Simulation summary

Within PBEsol, the (010) face of CsInBr3 (P-1) (22.5-Å-thick slab) is found to have a computed smallest direct gap of 2.732 eV.
Within HISS, the (10-10) face of Ba2IrNiZn6 (R-3m) (7.6-Å-thick slab) is found to have a work function of 2.89 eV.
LiBaSb (P4/nmm) was studied in PBEsol, where its volume per atom equals 29.9 Å3/atom. Experimentally, LiBaSb (P63/mmc) has a volume of 31.22 Å³/atom (293 K, diffraction).
The (001) face of nickel(II) metavanadate (NiV2O6) (C2/c) (10.6-Å-thick slab) was studied in HSE06, where its surface energy equals 0.74 J m-2.
Within PBEsol, the (10-11) face of RhCo2Al4 (R-3m) (10.4-Å-thick slab) is found to have a net spin moment of 0.09 μB per atom.
Within r²SCAN+D3(BJ), NbW2SSe5 (Cm) is found to have a volume per atom of 20.5 Å3/atom.
Ir at the Ru position (Ir_Ru) in CaRuO4 (I41/amd) (1-in-8 replacement) was studied in PBEsol (remark: doubtful: two programs disagree under PBEsol), where its substitutional energy equals 1.82 eV.
IrFe6Ru2 (Immm) was studied in PBEsol (remark: doubtful), where its mass density equals 11.65 g/cm^3, its nearest-neighbor distance averaged over all atoms equals 2.503 Å, its unit-cell edge length a equals 3.562 Å, its unit-cell parameter b equals 7.548 Å, its lattice constant c equals 7.736 Å and its average bond length from Ru to its 12 closest atoms equals 2.535 Å.
Within r2SCAN, the (100) face of Sr2Cu2ZnO2Se2 (I4/mmm) (6.0-Å-thick slab) is found to have an E_vac − E_CBM of 2.99 eV.
PtIn4Ga (P4/mmm) was studied in r2SCAN, where its unit-cell edge length a equals 4.592 Å, its lattice constant c equals 6.568 Å, its mass density equals 8.682 g/cm^3, its nearest-neighbor distance averaged over all atoms equals 2.798 Å and its average bond length from In to its 10 closest atoms equals 3.085 Å.
Within PBEsol, the (010) face of CaMgCu (P21/c) (8.5-Å-thick slab) is found to have a density of states N(E) averaged over approximately EF ± 0.2 eV of 0.609 states/eV per atom.
Within HSE06, HfTi3Pd4In2Sb2 (C2) (remark: doubtful) is found to have a conduction-band effective mass of 0.85 m0.
A 2D sheet of TaPtS2Se2 (Cm) (1L) was studied in rVV10, where its cleavage energy equals 0.48 J m-2.
The (100) face of Mg2LaSnGe (I4mm) (8.8-Å-thick slab) was studied in LDA (remark: doubtful: it includes the strain energy of another functional's geometry), where its surface energy equals 1.11 J m-2.
Within HSEsol, the (11-20) face of Pb2CdSTe2 (P-3m1) (10.8-Å-thick slab) is found to have a computed bandgap of 1.43 eV.
Within HSE06+D3, a sheet of In2TeS (R3m) (1 layer) (remark: doubtful) is found to have an ionization potential of 6.09 eV.
Within SCAN+rVV10, Nb at the Ta position (Nb_Ta) (4-fold site) in Ta2W2S7Te (P1) (1-in-4 replacement) (remark: doubtful: it includes the strain energy of another functional's geometry) is found to have a substitutional energy of -0.25 eV.
SnGe4SiN8 (F-43m) was studied in r2SCAN, where its unit-cell edge length a equals 8.295 Å.
Within DD-RSH-CAM, a neutral S vacancy (next to 3 Al and 1 Ga) in GaAlS3 (Cmc21) (30-atom cell) is found to have a computed largest Eg near the Fermi energy of 3.398 eV and a computed occupied-unoccupied gap of 3.398 eV.
The (11-20) face of B4P3As (P3m1) (8.1-Å-thick slab) was studied in LDA, where its E_vac − E_CBM equals 4.79 eV.
Within HSE06, the (001) face of Sc4FeBi (C2/c) (10.3-Å-thick slab) is found to have a density of states N(E) averaged over approximately EF ± 0.2 eV of 0.581 states/eV per atom.
The (110) face of Ra2Si (Fm-3m) (11.4-Å-thick slab) was studied in PBEsol, where its surface energy equals 0.45 J m-2.
Within r2SCAN, Cd substituting for Pd in TiPt9Pd2 (P4/mmm) (1 in 4) is found to have a substitutional energy of -0.79 eV.
The neutral Cu interstitial (Cu_i) in WOI3 (P42/mnm) (40-atom supercell) was studied in r2SCAN (remark: doubtful: the cells may be in different spin or electronic states, so their differences needn't come from the stated change), where its density of states N(E) averaged over approximately EF ± 0.4 eV equals 0.242 states/eV per atom.
Within PET-OMat-S (machine-learned potential), Co2Pd2Ni5 (C2/m) is found to have a compression modulus of 181 GPa.
Within r2SCAN, a neutral Ge vacancy (site 1 of 3) in Ge5Si2 (Imma) (28-atom cell, Si-rich) (remark: doubtful: a label or description may not fit the structure that was computed) is found to have a defect formation enthalpy ΔHf of 2.81 eV.
MgCd3Zn2Te2S4 (Cm) was studied in HSE06, where its formation energy equals -0.81 eV/atom.
Fe3Co3Pt2Ni2 (P4mm) was studied in SevenNet-l3i5 (machine-learned potential), where its volume per atom equals 12.3 Å3/atom.
A neutral Ag vacancy (V_Ag) (site 2 of 3) in Ag5Zn2Ga4 (P-1) (33-atom simulation cell, with respect to the elemental phases) was studied in r2SCAN, where its defect formation enthalpy ΔHf equals 0.48 eV.
Within PBEsol, Zr4Rh4SbAs3 (P-43m) is found to have a vL (polycrystal) of 5.465 km s⁻¹, a shear sound speed (polycrystalline) of 2.806 km s⁻¹ and a θD from elastic constants of 351.5 K.
Ba4GaGe7 (P-6m2) was studied in WC (remark: doubtful: the cell and its end members may not have kept one structure), where its ΔE_mix vs. P6/mmm BaGa2 and P6/mmm BaGe2 equals -11.63 meV/atom.
Within PBEsol, a neutral vanadium-on-S antisite defect in CsVS2O8 (P-3) (36-atom simulation cell, with respect to the elemental phases) is found to have a defect formation enthalpy ΔHf of -3.60 eV.